Simulation summary

PBEsol gives a neutral Mg-on-Zn antisite in rhombohedral MgZnO2 [R-3m] (under -1.5% of biaxial strain in the (0001) plane ({111} on the underlying cubic axes), 28-atom cell) an average displacement of first-nearest-neighbor atoms away from the defect site of -0.021 Å and a largest displacement of a host atom of 0.022 Å. PBE gives Zr substituting for Sc in ScFe2 [Fd-3m] (1 in 8) (remark: doubtful: the average over energy may be far from the value at the Fermi level itself, and can even change the other way) an electron spin polarization in an energy window around E_F of 6.11 %. PET-OMat-S (machine-learned potential) predicts that monoclinic Pd2Ni5 [C2/m] has an isotropic shear modulus μ (Hill approximation) of 68.53 GPa and an E_VRH of 183.2 GPa. HSE06@PBE gives a two-dimensional crystal of hexagonal tungsten(IV) sulfide [P6_3/mmc] (2 layers) a calculated bandgap energy of 1.88 eV. Measurements on WS2 (P63/mmc) find an optical gap of 2.01 eV (nanostructure, 1 layer, photoluminescence). r2SCAN predicts that ScSbSe2Te [R3m] has a calculated bandgap energy of 0.66 eV. PET-MAD-S 1.6 (machine-learned potential) gives zinc metagermanate ilmenite an average volume per atom of 9.9 Å³ per atom. r2SCAN gives a (100)-oriented surface of orthorhombic La2Ni2Ga3Al [Cmmm] (10.6 Å film) (remark: doubtful: it includes the strain energy of another functional's geometry) a surface energy of 1.39 J/m². EAM (force field) gives the (11-20) surface of AuAg6 [R-3] (7.6 Å film) a surface energy of 1.11 J/m².